DFT results

We ran PBEsol on wurtzite GaP (-0.75% (112̄0) biaxial strain) and found that its volume is 20 Å³ per atom. In the lab, unstrained GaP (F-43m) shows a volume of 20.24 Å³/atom (diffraction).